Computed values

[GGA-PBEsol] Rh₂Fe₃ in I4/mmm (remark: without LO-TO splitting): ω_max(Γ) = 270 cm^-1
[r²SCAN] C in Fd3̄m, uniaxially strained by -1.2% along [111] (remark: without LO-TO splitting): ω_max(Γ) = 1361 cm^-1; vs observed: unstrained C (diamond, Fd-3m): highest zone-centre phonon = 1332 cm⁻¹ (single crystal, T2g, Raman)
[r²SCAN] Ba₂Li in I4/mcm (remark: without LO-TO splitting): ω_max(Γ) = 209 cm^-1
[r²SCAN] LaNi₃Cu₂ in P6/mmm, (0001) in-plane biaxial strain of -2.4% (remark: without LO-TO splitting): ω_max(Γ) = 291 cm^-1
[r2SCAN+D3(BJ)] AlInN₂ in P4̄m2, under uniaxial strain of +3% in the [100] direction, other dimensions fixed (remark: without LO-TO splitting): ω_max(Γ) = 628 cm^-1
[r²SCAN] Ca₃SrNb₂O₉ in P3̄m1 (remark: without LO-TO splitting): ω_max(Γ) = 886 cm^-1
[rVV10] YHgNS in R-3m (remark: without LO-TO splitting): ω_max(Γ) = 313 cm^-1
[r²SCAN] La₂PdIrAl₄ in Amm2 (remark: without LO-TO splitting): ω_max(Γ) = 346 cm^-1
[rev-vdW-DF2] SbSeBr in R3m (remark: without LO-TO splitting): ω_max(Γ) = 208 cm^-1
[HSE12s] D022 Pd₃In (remark: without LO-TO splitting): ω_max(Γ) = 200 cm^-1
[HSE] NiCoO2 in R-3m, +1.2% biaxial strain in the (0001) plane (remark: without LO-TO splitting): ω_max(Γ) = 780 cm^-1
[SevenNet-0 (machine-learned potential)] InSb in Cmcm, +2.4% biaxial strain in the (010) plane (remark: doubtful; without LO-TO splitting): ω_max(Γ) = 129 cm^-1; vs observed: unstrained InSb (zinc blende, F-43m): highest zone-centre phonon = 180 cm⁻¹ (Raman spectroscopy)
[r2SCAN+D3(BJ)] CdZnSnSe₄ in I4̄, (001) in-plane biaxial strain of +2% (remark: without LO-TO splitting): ω_max(Γ) = 241 cm^-1
[PET-OMAD-S (machine-learned potential)] Li₄HgP₂ in R3̄m (remark: without LO-TO splitting): ω_max(Γ) = 401 cm^-1
[GGA-PBEsol] AsNO in I2₁2₁2₁ (remark: without LO-TO splitting): ω_max(Γ) = 938 cm^-1
[PET-MAD-S 1.6 (machine-learned potential)] NaHf₂N₃ in P3̄m1, (0001) in-plane biaxial strain of +0.5% (remark: without LO-TO splitting): ω_max(Γ) = 623 cm^-1
[GFN1-xTB (tight binding)] Pb₄SnTe₅ in R3̄m, (0001) in-plane biaxial strain of -3% (remark: without LO-TO splitting): ω_max(Γ) = 202 cm^-1
[GGA-PBEsol] InBiTa2O8 in P-1, +0.8% biaxial strain in the (001) plane (remark: without LO-TO splitting): ω_max(Γ) = 858 cm^-1
[SG4] AgHg2GaTe4 in I-42m (remark: without LO-TO splitting): ω_max(Γ) = 195 cm^-1
[r²SCAN] SrMg₂In₂ in I4/mmm (remark: without LO-TO splitting): ω_max(Γ) = 290 cm^-1
[HSE] Hf2Ge in I4/mcm, +1.5% shear strain between [001] and [110] (remark: without LO-TO splitting): ω_max(Γ) = 252 cm^-1
[PET-OMat-S (machine-learned potential)] HfAg₂In in P2/m (remark: without LO-TO splitting): ω_max(Γ) = 170 cm^-1
[HSE] Mo3N in P-6m2 (remark: without LO-TO splitting): ω_max(Γ) = 590 cm^-1
[r²SCAN] GaN in R3m, (0001) in-plane biaxial strain of +1.6% (remark: without LO-TO splitting): ω_max(Γ) = 712 cm^-1; vs observed: unstrained GaN (F-43m): highest zone-centre phonon = 552 cm⁻¹
[GGA-PBEsol] Cu2SnTe3 in Imm2, at 6 GPa (remark: without LO-TO splitting): ω_max(Γ) = 228 cm^-1
[PET-OMAD-S (machine-learned potential)] CdPbSe₂ in Pmc2₁ (remark: without LO-TO splitting): ω_max(Γ) = 191 cm^-1
[PET-OMAD-S (machine-learned potential)] Zn₂Y₂Cu₂As₃P in Cm, (001) in-plane biaxial strain of -1% (remark: without LO-TO splitting): ω_max(Γ) = 295 cm^-1
[GGA-PBEsol] MoRuNi₂ in Pmm2 (remark: without LO-TO splitting): ω_max(Γ) = 271 cm^-1
[PET-MAD-S 1.6 (machine-learned potential)] AgAuZnGeTe4 in I-4 (remark: without LO-TO splitting): ω_max(Γ) = 205 cm^-1
[DFT-LDA] TiSeHI in R3m (remark: without LO-TO splitting): ω_max(Γ) = 998 cm^-1
[r²SCAN] TiW₄ in R3̄m (remark: without LO-TO splitting): ω_max(Γ) = 293 cm^-1
[PET-OMAD-S (machine-learned potential)] Sn₈CSi in I4̄ (remark: without LO-TO splitting): ω_max(Γ) = 498 cm^-1